Task: estimate the r²SCAN result for TiAgAl (I4mm) (on the lattice of TiCuAl).
Answer: calculated band-gap energy 0.00 eV

Q: What does LDA give for B1 TaC (P = 8 GPa)?
A: The DOS near E<sub>F</sub> (about ±0.2 eV) is 0.301 states/eV per atom and the Fermi velocity averaged over the Fermi surface is 9.819 10⁵ m/s.

Task: estimate the r²SCAN result for NbVB (niobium vanadium boride) (P3m1, no. 156) (same cell size and shape as NbVC).
Answer: average nearest-neighbor distance 2.134 Å and mean B-site bond distance (CN = 6) 2.160 Å

Task: estimate the PBE result for TiSiC<sub>2</sub> (R3m, no. 160) (remark: doubtful).
Answer: m<sub>e</sub>* 0.71 mₑ

Q: What does r²SCAN give for tetragonal CaC<sub>2</sub>?
A: The calculated band-gap energy is 1.67 eV.

Task: estimate the PET-OMAD-S (machine-learned potential) result for zinc blende MgSe.
Answer: direction-averaged lattice contribution to the thermal conductivity at 300 K 12.24 W m⁻¹ K⁻¹ and direction-averaged lattice contribution to the thermal conductivity at 300 K with every element isotopically pure 12.84 W m⁻¹ K⁻¹

Task: estimate the PET-OMat-S (machine-learned potential) result for TiW<sub>3</sub>Al<sub>2</sub>C<sub>2</sub> (titanium tungsten aluminum carbide) (P3m1, no. 156) (remark: without LO-TO splitting).
Answer: highest-frequency Γ mode without LO–TO splitting 660 cm^-1

Q: What does PBEsol give for w-BN (P6<sub>3</sub>mc, no. 186) ((10-10) plane strained biaxially by +2%, remaining dimensions unchanged)?
A: The softest optical mode frequency at q = 0 (negative if unstable) is 463.1 cm^-1.

Q: What does PET-OMAD-S (machine-learned potential) give for CdAlInSe<sub>4</sub> (cadmium aluminum indium selenide) (I-4, no. 82)?
A: The C<sub>44</sub> is 24.21 GPa, the highest Gamma-point phonon wavenumber of the calculated cell is 361.1 cm^-1, the mixing energy relative to CdAl<sub>2</sub>Se<sub>4</sub> and CdIn<sub>2</sub>Se<sub>4</sub> in the I-4 structure is -0.828 meV/atom, the Poisson's ratio (Voigt–Reuss–Hill average) is 0.269, the polycrystalline longitudinal sound velocity is 3.296 km s⁻¹ and the polycrystalline shear wave velocity is 1.854 km s⁻¹.

Q: What does LDA give for NiCuRu (P3m1)?
A: The DOS near E<sub>F</sub> (about ±0.2 eV) is 1.099 states/eV per atom and the Fermi velocity averaged over the Fermi surface is 3.168 10⁵ m/s.

Task: estimate the LDA result for B<sub>4</sub>P<sub>3</sub>N (P-43m, no. 215).
Answer: m<sub>e</sub>* 0.43 mₑ

Q: What does PBEsol give for zinc-blende InP (F-43m) (+2.4% uniaxial strain along [110])?
A: The calculated band-gap energy is 0.42 eV.
Measurements on unstrained InP (F-43m) find a band gap of 1.35 eV (300 K).

Q: What does EAM (force field) give for TiCoCu<sub>2</sub> intermetallic (P4mm, no. 99) (remark: doubtful: it relaxed to a cell whose proportions differ from the given one's by over 8%)?
A: The V/N is 13.2 A^3/atom.

Q: What does r²SCAN give for face-centered cubic Al (ε = +1% along [110], all other strain components zero)?
A: The electron-phonon coupling constant λ is 0.388 and the electronic mean free path ℓ at 300 K is 26.12 nm.
When unstrained Al (Fm-3m) is measured, the electron–phonon coupling constant is 0.4.

Task: estimate the r²SCAN result for HfNbC<sub>2</sub> (hafnium niobium carbide) (P4/mmm, no. 123) (superlattice, 1/1 stacking).
Answer: heat of formation -0.92 eV per atom

Q: What does PBE give for fluorite-type PtAl<sub>2</sub> (Fm-3m, no. 225)?
A: The V/N is 17.8 A^3/atom.
Experimentally, it has a volume of 17.20 Å³/atom (diffraction).

Q: What does PBEsol give for rock salt PbTe?
A: The V/N is 33.3 A^3/atom.
When PbTe (Fm-3m) is measured, the volume is 33.60 Å³/atom (diffraction).

Task: estimate the PBEsol result for cubic GaAs (ε = +2.4% along [110], all other strain components zero).
Answer: average nearest-neighbor distance 2.474 Å, smallest first-neighbour distance of arsenic 2.474 Å and longest As bond length in the first coordination shell 2.493 Å

Task: estimate the PET-OMAD-S (machine-learned potential) result for Mg<sub>5</sub>Cd intermetallic (P-62m, no. 189).
Answer: G<sub>VRH</sub> 19.55 GPa, Hill-averaged Young's modulus 50.26 GPa, highest Gamma-point phonon wavenumber of the calculated cell 251.8 cm^-1, mixing energy relative to Cd and Mg in the P63/mmc structure -50.28 meV/atom, Poisson's ratio (Voigt–Reuss–Hill average) 0.285 and polycrystalline longitudinal sound velocity 4.655 km s⁻¹

Task: estimate the PBEsol result for cooperite (PtS) (ε<sub>biax</sub> = -3% in the (001) plane).
Answer: E(ε) − E(0) 16.66 meV/atom and avg. in-plane stress (+ = tension) -4.846 GPa

Q: What does PBE+D3(BJ)+SOC give for zinc blende CdTe (F-43m, no. 216) ((001) plane strained biaxially by +2.4%, remaining dimensions unchanged) (remark: doubtful: the gap is so narrow that the bands may be inverted)?
A: The harmonic average of the effective mass of holes over crystal directions is 0.069 mₑ.
When unstrained CdTe (F-43m) is measured, the hole mass is 0.63 m_e.

Task: estimate the r²SCAN result for Sr<sub>2</sub>ZnAs<sub>2</sub> (strontium zinc arsenide) (I4/mmm, no. 139).
Answer: heat of formation -1.05 eV per atom

Q: What does optB88-vdW give for SrF<sub>2</sub> (strontium fluoride) (Fm-3m, no. 225) (same cell size and shape as HgF<sub>2</sub>) (remark: doubtful)?
A: The harmonic average of the effective mass of holes over crystal directions is 2.032 mₑ.

Q: What does SevenNet-l3i5+D3(BJ) (machine-learned potential) give for 1T-SnSSe ((0001) plane strained biaxially by +3%, remaining dimensions unchanged) (remark: without LO-TO splitting)?
A: The highest-frequency Γ mode without LO–TO splitting is 284 cm^-1.

Task: estimate the PET-MAD-S 1.6 (machine-learned potential) result for ScAlP<sub>2</sub> (scandium aluminum phosphide) (P-4m2, no. 115).
Answer: G<sub>VRH</sub> 17.07 GPa, Hill-averaged Young's modulus 47.62 GPa, C<sub>11</sub> 120.9 GPa, C<sub>12</sub> 36.63 GPa, C<sub>13</sub> 62.32 GPa and C<sub>33</sub> 118.5 GPa

Task: estimate the LDA result for KI (Pm-3m).
Answer: V/N 34.8 A^3/atom
As measured, KI (Fm-3m) has a volume of 43.78 Å³/atom (diffraction).

Task: estimate the mBJ result for Si<sub>2</sub>As<sub>2</sub>O (Cmc2<sub>1</sub>, no. 36).
Answer: m<sub>e</sub>* 0.42 mₑ

Task: estimate the r²SCAN result for ZrSiC<sub>2</sub> (R3m, no. 160) (P = 5 GPa).
Answer: calculated lowest direct bandgap 1.286 eV

Task: estimate the PBEsol result for β-MoB2 (R-3m) (+1.5% biaxial strain in the (0001) plane).
Answer: ε<sub>⊥</sub> (normal to the (0001) plane) -0.742 %

Task: estimate the PBEsol result for B1 ZnO.
Answer: harmonic average of the effective mass of holes over crystal directions 0.756 mₑ, G<sub>VRH</sub> 69.26 GPa, Hill-averaged Young's modulus 185.0 GPa, C<sub>11</sub> 257.5 GPa and C<sub>12</sub> 151.9 GPa
In experiments on ZnO (P63mc), the shear modulus is 45.5 GPa (298 K, isotropic average from single-crystal elastic constants). In experiments on ZnO (wurtzite, P63mc), the hole mass is 0.59 m_e and the Young's modulus is 124 GPa (Voigt average from measured single-crystal stiffnesses).

Q: What does PBEsol give for zircon-type LuPO4 (I41/amd) (remark: without LO-TO splitting)?
A: The highest-frequency Γ mode without LO–TO splitting is 1041 cm^-1.
When it is measured, the highest zone-centre phonon is 1069 cm⁻¹ (single crystal, polarized micro-Raman at room temperature).

Q: What does CHGNet 0.3.0 (machine-learned potential) give for AuGa<sub>2</sub> intermetallic (Fm-3m, no. 225) (ε = +2.4% along [001], all other strain components zero)?
A: The E(ε) − E(0) is 2.253 meV/atom and the uniaxial stress (+ tensile, − compressive) is 1.399 GPa.